PET-OMat-S (machine-learned potential) run on ZrNbPd12Sb2 [I4/mmm], -0.8% uniaxial strain along [100] finished: atomic volume = 16.3 Å³/atom
DFT-PBEsol run on Ca2Au4GaGe3 [P-4m2] finished: atomic volume = 20.0 Å³/atom
vdW-DF-cx run on ZrTe [P63mc] finished: atomic volume = 27.9 Å³/atom; vs measured: ZrTe (P-6m2): volume = 23.68 Å³/atom (diffraction)
MS0 run on NbFeIrNi [Pmmm], spins parallel finished: atomic volume = 13.0 Å³/atom
DFT-PBEsol run on La2NiTiO6 [R-3] (remark: not the ground state) finished: atomic volume = 11.7 Å³/atom
DFT-HSE06 run on Sc2TaC2 [C2/c], -2% biaxial strain in the (001) plane finished: atomic volume = 14.0 Å³/atom
rev-vdW-DF2 run on HfS2Br2 [C2/m], +4.5% biaxial strain in the (001) plane finished: atomic volume = 27.8 Å³/atom
PET-OMat-S (machine-learned potential) run on Ti2PtAl3 [Cmmm] finished: atomic volume = 15.6 Å³/atom
DFT-PBEsol run on MgY2 [I4/mmm] finished: atomic volume = 28.1 Å³/atom
DFT (LDA) run on Ni2Ir4GaAl [P4/mmm] (remark: doubtful) finished: atomic volume = 12.6 Å³/atom
rVV10 run on Ge2Sn3ZnO6 [P4mm], at 0.5 GPa finished: atomic volume = 16.6 Å³/atom
DFT (LDA) run on InBi2Se4 [R-3m] finished: atomic volume = 26.1 Å³/atom
DFT-PBEsol run on anticotunnite Mg2Si, +0.8% uniaxial strain along [001] finished: atomic volume = 19.5 Å³/atom; vs measured: unstrained Mg2Si (Fm-3m): volume = 21.34 Å³/atom (diffraction)
MS1 run on U3O8 [Cmmm] finished: atomic volume = 15.1 Å³/atom; vs measured: U3O8 (C222): volume = 15.08 Å³/atom (diffraction)
DFT-PBEsol run on BaCa4Te3Se2 [Cm], -1.2% biaxial strain in the (010) plane finished: atomic volume = 30.3 Å³/atom
DFT-r2SCAN run on Y4Hf2As5P [Cm], -1.2% uniaxial strain along [010] finished: atomic volume = 22.2 Å³/atom
DFT-PBEsol run on WRu2Pt [Amm2], -2% biaxial strain in the (001) plane finished: atomic volume = 14.0 Å³/atom
DFT-HSE06 run on Cr2N [P42/mnm] finished: atomic volume = 9.4 Å³/atom; vs measured: Cr2N (P-31m): volume = 9.97 Å³/atom (diffraction)
HISS run on Ca3MgGe6 [Pm] finished: atomic volume = 26.4 Å³/atom
DFT-r2SCAN run on RhNi3Cu4 [I4/mmm], at 15 GPa finished: atomic volume = 10.7 Å³/atom
rev-vdW-DF2 run on Ti2SnS3Se3 [P3m1] finished: atomic volume = 21.7 Å³/atom
PET-OMAD-S (machine-learned potential) run on Zr5Si4 [R-3m], +2.25% biaxial strain in the (0001) plane finished: atomic volume = 19.8 Å³/atom
MACE-MPA-0 (machine-learned potential) run on Cr4Ru [I4/m], -2% biaxial strain in the (100) plane finished: atomic volume = 11.9 Å³/atom
DFT-PBEsol run on CuOF [C2/m] finished: atomic volume = 12.0 Å³/atom